Simulation summary

formula & space group & case & method & remark & volume per atom [Å^3/atom] & experiment \\
\hline
Mg4As2O9 & No. 147 & - & SevenNet-0 (machine-learned potential) & - & 10 & - \\
MoVC & No. 156 & - & PBE & - & 12 & - \\
MoSSe & No. 8 & +0.5% (100) biaxial strain & SevenNet-l3i5+D3(BJ) (machine-learned potential) & - & 19 & - \\
calcite-type MnCO3 & - & - & PBE & - & 11 & volume 10.32 Å³/atom (diffraction) \\
Hf4Zr3Sn & Pmm2 & -1.5% uniaxial strain along [010] & LDA & - & 21 & - \\
Ru3Pt & Pmm2 & - & PBEsol & - & 14 & - \\
SmTiO2S & P4/mmm & - & PBE & - & 15 & - \\
Nb2O5 & No. 59 & - & PBE & - & 15 & Nb2O5 (C2/c): volume 11.91 Å³/atom (diffraction) \\
Ni6As2P & No. 174 & +2.25% (0001) biaxial strain & PBEsol & - & 12 & - \\
YIn2GaAs4 & Pmm2 & - & PBE & - & 23 & - \\
MnFe2 & No. 12 & -0.8% (010) biaxial strain & MEAM (force field) & - & 12 & - \\
ordered ZnS0.6Te0.4 & No. 5 & [010] axis strained uniaxially by +3% & PBEsol & - & 23 & - \\
D022 TiAl3 & No. 139 & +1.5% (001) biaxial strain & EAM (force field) & doubtful: it relaxed to a cell whose proportions differ from the given one's by over 8% & 17 & - \\
ordered Zr0.5Ti0.5Si & No. 11 & - & PBEsol & - & 16 & - \\
SnSi2O6 & C222 & - & PBE & - & 17 & - \\
ordered Cd0.75Zn0.25Te & No. 8 & - & LDA & - & 32 & - \\
Ni & Im-3m & - & PET-OMat-S (machine-learned potential) & - & 11 & Ni (Fm-3m): volume 10.94 Å³/atom (293 K, diffraction) \\
ordered Ge1.5Si1.5N4 & No. 166 & - & rSCAN & - & 9 & - \\
RuFe4 & Fmmm & - & PBEsol & - & 12 & - \\
Ca3Cu2O4Cl2 & No. 139 & - & MACE-MPA-0 (machine-learned potential) & - & 15 & - \\
LiAlTi2O6 & Pmm2 & at 6 GPa & PET-OMAD-S (machine-learned potential) & - & 10 & - \\
ordered W0.5Mo0.5 & No. 65 & - & PBEsol & - & 16 & - \\
Mo4S3Se2Te3 & Pm & +3% biaxial strain in the (001) plane & PBE+D3(BJ) & - & 21 & - \\
ordered Al0.5Ga1.5O3 & No. 8 & - & PBEsol & - & 10 & - \\
rutile MgF2 & No. 136 & -1% (001) biaxial strain & PET-MAD-S 1.6+D3(BJ) (machine-learned potential) & - & 11 & unstrained MgF2 (P42/mnm): volume 10.73 Å³/atom (diffraction) \\
Cs4Ge3S3 & No. 42 & - & r2SCAN & - & 37 & - \\
wurtzite GaN & No. 186 & +2.4% (11-20) biaxial strain & GFN1-xTB (tight binding) & - & 13 & unstrained GaN (P63mc): volume 11.52 Å³/atom (diffraction) \\
AuAlTe2 & P-3m1 & - & r2SCAN & - & 25 & - \\
GeHf5N8 & I-4 & +1% biaxial strain in the (001) plane & PET-OMat-S (machine-learned potential) & - & 13 & - \\
HfNbN2 & Cm & - & PET-OMAD-S (machine-learned potential) & - & 11 & - \\
1T-SnSe2 & No. 164 & - & PBE+D3(BJ) & - & 25 & volume 25.74 Å³/atom (diffraction) \\
GeSiCSn & P3m1 & - & PBEsol & - & 18 & - \\